Computed values

crystal	space group	system	method	remark	magnetic moment per atom [Bohr magnetons per atom]	experiment
Ag2NiGeO4	Pmm2	-2% biaxial strain in the (001) plane	GGA-PBEsol	-	0.08	-
AgInV2O6	P4/mmm	at 16 GPa	r²SCAN	-	0.14	-
La<sub>2</sub>TiGaO<sub>6</sub>	R-3	-	GGA-PBEsol	-	0.10	-
HgMnF<sub>4</sub>	P-43m	in the unit cell of InMnF<sub>4</sub>	revPBE	-	0.00	-
KFeSe<sub>2</sub>	C2/c	-3% (001) biaxial strain	GGA-PBE	not the ground state	0.71	-
CdCuV2O7	C2	-	r²SCAN	-	0.09	-
VCrCl6	-	sheet, -0.5% uniaxial strain in its plane, at right angles to a shortest lattice vector	HSE	-	0.62	-
Heusler MnCo<sub>2</sub>Ga	-	-	GGA-PBE	-	1.03	saturation moment per atom = 1.018 μB (single crystal, 5 K, SQUID magnetometry)
Fe2PtPd3Ni2	Amm2	+3.6% uniaxial strain along [010]	GGA-PBEsol	-	1.14	-
CoAgBr<sub>2</sub>	R3m	-	GGA-PBEsol	-	0.51	-
MgVPCl	P4/mmm	-	r2SCAN+rVV10	-	0.00	-
Sr2RuSnO6	I4/m	+1% biaxial strain in the (100) plane, other dimensions held	BLYP	not the ground state	0.20	-
CsTiBr<sub>3</sub>	P6<sub>3</sub>/mmc	+1% strain applied along the [1-100] axis	revPBE	-	0.30	-
CoMgF4	Cmmm	-	LAK	-	0.50	-
ordered VSe<sub>1.5</sub>Te<sub>0.5</sub>	Pmn2<sub>1</sub>	in the unit cell of Mo<sub>2</sub>Se<sub>3</sub>Te	PBE+D3(BJ)	-	0.29	-
CoNiCu<sub>2</sub>	P3m1	-	rSCAN	-	0.63	-
SnReSe<sub>4</sub>	P3m1	under 1 GPa pressure	rev-vdW-DF2	-	0.14	-
RuCoNi	P3m1	-	GGA-PBEsol	-	0.72	-
Mo<sub>2</sub>VSnS<sub>8</sub>	P-6m2	-	HSEsol	-	0.09	-
Mn2OSe	R-3m	-	GGA-PBE	-	2.02	-
Na<sub>4</sub>Cr<sub>4</sub>PAs<sub>3</sub>	Pmm2	uniaxial strain ∥ [001]: +2.4%, transverse dimensions constant	GGA-PBEsol	-	0.75	-
ScCrV<sub>2</sub>O<sub>8</sub>	C2/m	-	PBE+U	-	0.25	-
beta-titanium tribromide	-	+2.4% (0001) biaxial strain	DFT-LDA	-	0.04	-
CoAl	R-3m	+0.5% biaxial strain in the (0001) plane	DFT-LDA	-	0.61	-
CoPd	P4/mmm	collinear AFM, moments changing sign from one (100) plane to the next	GGA-PBE	-	0.00	CoPd (phase not stated): saturation moment per atom = 1.16 μB
MgCd<sub>2</sub>CoO<sub>4</sub>	P3m1	-	GGA-PBEsol	not the ground state	0.39	-
manganese(II) selenide (MnSe)	I-4m2	-3.6% (110) biaxial strain	revPBE	-	0.00	-
Eu<sub>3</sub>GaO	Pm-3m	+3% strain applied along the [111] axis	r2SCAN+rVV10	-	4.23	-
WVSeTe<sub>3</sub>	P3m1	-	DFT-LDA	-	0.12	-
Mn<sub>2</sub>AlAs	P2<sub>1</sub>	-	GGA-PBEsol	-	0.97	-
TiMo<sub>3</sub>Co<sub>8</sub>	P-4m2	-	GGA-PBEsol	-	0.30	-
MnFeTi<sub>2</sub>O<sub>6</sub>	R3	under 1.5 GPa pressure	GGA-PBEsol	-	0.10	-